r²SCAN predicts that MgTlAs in P4/nmm (remark: doubtful) has a cell parameter along the c axis of 7.297 Å.

RS-DDH predicts that monoclinic CdCN₂ in #12 has a theoretical band gap E_g of 4.12 eV.

r²SCAN+SOC predicts that rhombohedral BaHfTe₃ in #167 (remark: doubtful: it includes the strain energy of another functional's geometry) has an E_form of -1.34 eV per atom.

r²SCAN gives AlN in R3m (at 5 GPa) (remark: without LO-TO splitting) a top zone-centre optical mode of 896 cm^-1. As measured, AlN (F-43m) has a highest zone-centre phonon of 646 cm⁻¹ (film, infrared spectroscopic ellipsometry).

r²SCAN gives monoclinic Bi₂Ge₂O₇ in #12 (at 12 GPa) a cell volume per atom of 12.2 Å^3/atom.

HSE06 predicts that Ga3B2Bi5 in I-4m2 has a theoretical band gap E_g of 0.00 eV.

EAM (force field) gives orthorhombic Pd₄Au in #71 (+0.5% biaxial strain in the (010) plane) a cell volume per atom of 15.2 Å^3/atom.

r²SCAN predicts that rhombohedral TlSrBr₃ in #161 has a static dielectric constant ε_0 of 9.0.

PET-OMat-S (machine-learned potential) predicts that YSc2S3 in P-3m1 has an elastic stiffness c44 of 68.46 GPa, a Poisson's ratio (Voigt–Reuss–Hill average) of 0.325, an aggregate compressional wave velocity V_P of 6.035 km/s, a speed of sound (shear waves, polycrystal) of 3.073 km/s and a Debye temperature from elastic constants of 384.9 K.

r²SCAN+SOC gives trigonal YTlGeBr₆ in #149 (remark: doubtful) a m_e* of 1.24 mₑ.

vdW-DF-cx gives Rh5Al3 in Cmmm a N(E) within ~0.2 eV of E_F of 0.654 states/eV per atom.

mTASK predicts that monoclinic NaTlFe₂Se₄ in #5 (on the lattice of NaTlFe2S4) has a largest single-site spin moment (m_max) of 3.252 μ_B.

HSE06 gives monoclinic RbAgI₂O₆ in #6 (on the lattice of RbKI2O6) a theoretical lowest direct bandgap of 3.883 eV.

PBEsol gives monoclinic Na₃AgAu₂F₆ in #12 a m_e* of 0.98 mₑ.

DD-PBE0 predicts that AlSiS in R-3m (+0.75% biaxial strain in the (0001) plane) has a theoretical lowest direct bandgap of 2.231 eV.

PBEsol predicts that tetragonal Ca₂Ni₃P₄ in #115 has a bulk elastic modulus of 120 GPa.